Calculated properties

With r²SCAN, we obtain for Ga substituting for Sb in A15 V3Sb (space group Pm-3n) (1 in 8) a D(E) averaged from about 0.4 eV below to about 0.4 eV above EF of 0.894 states/eV per atom.
Calculations on the trigonal HgGeSe (11-20) surface (space group P3m1) (thickness t = 3.9 Å) with MS0 yield a calculated E_gap of 1.1 eV.
With SOGGA, we obtain for the cubic HfRhCuZn (110) surface (space group F-43m) (thickness t = 6.6 Å) (remark: doubtful: it includes the strain energy of another functional's geometry) a specific surface energy of 1.9 J/m2.
With HSE, we obtain for Al substituting for Ge (6-fold site) in BaGe7P12 (space group R-3) (1 in 14) a calculated largest Eg near the Fermi energy of 1.686 eV and a calculated E_gap (HOMO-LUMO) of 0.000 eV. In the lab, undoped BaGe7P12 (R-3) shows a band gap of 1.6 eV (powder, diffuse reflectance).
Calculations on the (11-20) surface of La2LuScO6 (space group P-6m2) (7.5 Å film) with HSE yield an average nearest-neighbor distance of 2.117 Å, a film thickness (nucleus to nucleus) of 5.755 Å and a min. internuclear distance of 1.950 Å.
Calculations on a Gd atom occupying a Ba lattice site (Gd(Ba)) in scheelite-type barium tungstate (1 in every 4 substituted) with r2SCAN+SOC yield a calculated largest Eg near the Fermi energy of 3.948 eV and a calculated E_gap (HOMO-LUMO) of 0.000 eV.
Calculations on the (101) surface of CaPd4Sn2 (space group I4/mcm) (11.6 Å film) with r²SCAN yield an electron work function of 4.1 eV.
With MGGAC, we obtain for the cubic Ta2MoFe (110) surface (space group Fm-3m) (thickness t = 6.6 Å) (remark: doubtful) a D(E) averaged from about 0.2 eV below to about 0.2 eV above EF of 0.809 states/eV per atom.
With BEEF-vdW, we obtain for monoclinic Pd4CuIn (space group C2/m) a D(E) averaged from about 0.4 eV below to about 0.4 eV above EF of 0.515 states/eV per atom.
Calculations on the tetragonal PdZrAs2 (101) surface (space group P4/nmm) (thickness t = 14.2 Å) with MS-PBEl yield an electron work function of 4.7 eV.
Calculations on the tetragonal PdAg4Zn5 (101) surface (space group P4/mmm) (thickness t = 6.0 Å) with DFT-LDA yield a D(E) averaged from about 0.2 eV below to about 0.2 eV above EF of 0.362 states/eV per atom.
With GGA-PBEsol, we obtain for monoclinic La2Ni3Pd3Au (space group Cm) a calculated E_gap of 0.0 eV.
With HSE, we obtain for the (110) surface of Cd2OTe (space group I-42d) (6.1 Å film) (remark: doubtful: it includes the strain energy of another functional's geometry) a specific surface energy of 0.4 J/m2.
Calculations on a B atom occupying an O lattice site (B(O)) in anti-CdI2-type dititanium oxide (1 in every 9 substituted) with r²SCAN yield a lattice parameter a of 2.981 Å, a lattice constant c of 4.805 Å, a ⟨dNN⟩ (dopant site, 6-fold coordination) of 2.140 Å and a lattice volume change on a per-atom basis of 1.795 %.
With DD-RSH-CAM, we obtain for orthorhombic ordered GaP0.125As0.875 (space group Pmm2) a calculated largest Eg near the Fermi energy of 1.455 eV and a calculated E_gap (HOMO-LUMO) of 1.455 eV.
With DFT-LDA, we obtain for the cubic YAg2Al (110) surface (space group Fm-3m) (thickness t = 9.5 Å) an electron work function of 3.4 eV.
Calculations on the (101) surface of Hf4CoAg (space group P4/mmm) (9.1 Å film) with r²SCAN (remark: doubtful) yield a largest on-site spin moment of 1.395 Bohr magnetons.
Calculations on a P atom occupying an As lattice site (P(As)) in a sheet of Ni5AsTe2 (1 in every 4 substituted) with r²SCAN (remark: doubtful: the cells may differ in a second way, such as a distortion that only some of them made, so their differences needn't come from the stated change) yield a lattice parameter a of 3.850 Å, a geometric thickness (center to center of the outermost atoms) of 6.107 Å and a ⟨dNN⟩ (dopant site, 12-fold coordination) of 2.479 Å.
Calculations on a (001) slab of monoclinic bismuth orthoborate (BiBO3) (space group P21/c) (thickness t = 7.9 Å) with GGA-PBEsol yield an E_vac − E_CBM of 2.6 eV.
With DD-r2SCANH, we obtain for tetragonal ordered Hg0.2Zn0.8S (space group I-4) a calculated largest Eg near the Fermi energy of 2.980 eV and a calculated E_gap (HOMO-LUMO) of 2.980 eV.
With DD-PBE0, we obtain for a neutral Sc antisite on the In site (Sc(In)) (site 3 of 4) in monoclinic ScIn4GaN6 (space group Cm) (supercell of 36 atoms) a calculated largest Eg near the Fermi energy of 1.794 eV and a calculated E_gap (HOMO-LUMO) of 1.794 eV.
Calculations on a neutral Zr antisite on the Sn site (Zr(Sn)) in orthorhombic ZrAuInSn (space group Pmmm) (supercell of 32 atoms) with HISS yield a D(E) averaged from about 0.4 eV below to about 0.4 eV above EF of 0.361 states/eV per atom.
With WC, we obtain for trigonal Zr6N6TeS2 (space group P-31m) (remark: doubtful: it includes the strain energy of another functional's geometry) a formation enthalpy of -1.9 eV atom⁻¹.
With MACE-MPA-0+D3(BJ) (machine-learned potential), we obtain for a Se atom occupying a S lattice site (Se(S)) (next to 1 As and 3 Bi) in orthorhombic Bi3AsS6 (space group Cmc21) (1 in every 24 substituted) a substitutional energy of 0.1 eV.